{"compound": "Pd2Au3Ag", "space_group": "C2/m", "system": "(100) surface, 6.9 Å film", "method": "PBEsol", "surface energy γ [J m-2]": 1.21}
{"compound": "Ag₃In", "space_group": "Fmmm", "method": "PET-OMat-S (machine-learned potential)", "cell volume per atom [Å^3/atom]": 19.0, "measured": "Ag3In (Pm-3m): volume 17.79 Å³/atom (diffraction)"}
{"compound": "SnSi₂(100) slab", "space_group": "I4̄m2", "system": "hydrogen-terminated film, 6.1 Å thick", "method": "LDA", "calculated lowest direct band-gap energy E_dir [eV]": 0.911}
{"compound": "Zn₃SSe₂", "space_group": "P6₃mc", "system": "V_{Zn}⁰ (next to 3 S and 1 Se), relative to the pure elements, supercell of 36 atoms", "method": "PET-OMat-S (machine-learned potential)", "defect formation enthalpy ΔHf [eV]": 3.34}
{"compound": "Ac₂ZnPb", "space_group": "Fm3̄m", "system": "La_{Ac}, substituted fraction x = 1/16", "method": "PET-OMat-S (machine-learned potential)", "ΔE_sub [eV]": -0.13}
{"compound": "AlGaO3", "space_group": "R3c", "system": "(11-20) surface, 4.9 Å film", "method": "HSE06@PBE", "E_vac − E_CBM [eV]": 4.26}
{"compound": "platinum disulfide", "space_group": "P3̄m1", "method": "PET-OMat-S+D3(BJ) (machine-learned potential)", "cell volume per atom [Å^3/atom]": 17.2, "measured": "volume 18.26 Å³/atom (diffraction)"}
{"compound": "Tl₃AsSe₂S", "space_group": "Cm", "method": "PBE", "cell volume per atom [Å^3/atom]": 31.1}
{"compound": "Ba2SrTi3O9", "space_group": "Pmm2", "system": "neutral O vacancy (site 1 of 6), 30-atom cell, from the pure elements", "method": "optB88-vdW", "remark": "doubtful: it includes the strain energy of another functional's geometry", "defect formation enthalpy ΔHf [eV]": 6.25}
{"compound": "tetragonal cesium hydrogen difluoride", "space_group": "I4/mcm", "system": "V_{Cs}⁰, calculated in a cell of 32 atoms", "method": "PBE", "net spin magnetisation per cell [Bohr magnetons]": 1, "maximum spin magnetic moment on a single atom [Bohr magnetons]": 0.050}
{"compound": "pyrite-type platinum diantimonide", "space_group": "Pa3̄", "method": "r2SCAN", "N(E) within ~0.4 eV of EF [states/eV per atom]": 0.140}
{"compound": "Cd₃Hg₃S₅Se", "space_group": "P3m1", "method": "PBEsol", "ΔHf [eV atom⁻¹]": -0.40}